First-principles data

Compound & Space group & System & experiment & Functional & Remark & Result \\
\hline
Mg4TaNbN6 & Cm & - & - & PET-MAD-S 1.6 (machine-learned potential) & - & volume 13.2 Å³ per atom \\
YLuInF7 & Amm2 & on the lattice of LuScInF7 & - & HISS & - & computed smallest direct gap 5.599 eV \\
Zr2NiIn & P4/mmm & - & - & PBEsol+SOC & doubtful & density of states within about 0.2 eV of the Fermi level 1.022 states/eV per atom \\
Zn5Pb & R32 & constrained to the Ni5Pb lattice & - & r²SCAN & - & lowest optical phonon at the zone centre (negative if imaginary) -27.91 cm⁻¹ \\
Cu4SnSiS6 & Cm & - & - & r²SCAN & - & lowest optical phonon at the zone centre (negative if imaginary) 61.49 cm⁻¹ \\
SrGeAs2O8 & C2/m & - & - & r²SCAN & doubtful: two programs disagree under PBEsol & mean distance from the As site to its 4 nearest neighbours 1.690 Å \\
SrCu5 & F-43m & - & - & GGA-PBEsol & - & density of states within about 0.4 eV of the Fermi level 0.484 states/eV per atom; highest zone-centre vibration of the computed cell 268.7 cm⁻¹ \\
In2Ga2Se3Te & Cm & +1% biaxial strain in the (100) plane & - & r²SCAN+rVV10 & - & volume 28.8 Å³ per atom \\
CaBi2ZrO6 & R3 & P = 6 GPa & - & HSE & - & computed band gap 4.19 eV \\
BeHg3Te4 & P-4m2 & - & - & HSE & - & computed smallest direct gap 0.611 eV \\
Zn2LaSi2 & P4/mmm & constrained to the Mg2LaSi2 lattice & - & WC & - & density of states within about 0.2 eV of the Fermi level 0.318 states/eV per atom \\
PbB2SnO6 & R-3 & - & - & HSE06+BSE & - & binding energy of the lowest direct exciton 0.647 eV; energy of the lowest bright exciton 4.829 eV; refractive index at 589 nm with excitons 2.076 \\
Ag4Zn2Si2Se3S5 & P1 & - & - & GGA-PBEsol & - & formation energy -0.46 eV per atom \\
Cs2Rb2CdP2 & R-3m & - & - & SCAN & - & formation energy -0.45 eV per atom \\
Sc2RuAg2 & I4/mmm & - & - & r²SCAN & without LO-TO splitting & highest zone-center phonon 300 cm⁻¹ \\
RuGe2 & C2/m & - & - & PET-OMAD-S (machine-learned potential) & without LO-TO splitting & highest zone-center phonon 331 cm⁻¹ \\
Te5Se3O18 & R3 & - & - & rVV10 & - & volume 14.0 Å³ per atom \\
strontium aluminum niobate & P4/mmm & - & - & r²SCAN & doubtful & electron effective mass 0.44 electron masses \\
TaAu5 & C2/m & -1.5% (001) biaxial strain & - & r²SCAN & - & density of states within about 0.2 eV of the Fermi level 0.418 states/eV per atom; mean in-plane stress, positive in tension -2.349 GPa \\
cadmium sulfide & R3m & +2.25% (0001) biaxial strain & unstrained CdS (P63mc): band gap = 2.42 eV & DD-RSH-CAM & - & computed band gap 2.53 eV \\
ZrPt2In & Fm-3m & - & - & GGA-PBEsol & - & density of states within about 0.2 eV of the Fermi level 0.584 states/eV per atom; mean Fermi velocity 5.859 10⁵ m/s; shear modulus (Hill average) 24.59 GPa; Young's modulus (Hill average) 70.59 GPa; elastic constant C11 190.1 GPa; elastic constant C12 177.3 GPa \\
TiSnS2Se2 & Pm & at 2 GPa & - & HISS & doubtful & computed band gap 0.24 eV \\
BaSr3Ni4Si4 & I4mm & - & - & GGA-PBEsol & - & volume 23.2 Å³ per atom \\
α-VIr & Cmmm & uniaxially strained by -1% along [100] & - & SevenNet-l3i5 (machine-learned potential) & doubtful: it relaxed to a cell whose proportions differ from the given one's by over 8%; without LO-TO splitting & highest zone-center phonon 266 cm⁻¹ \\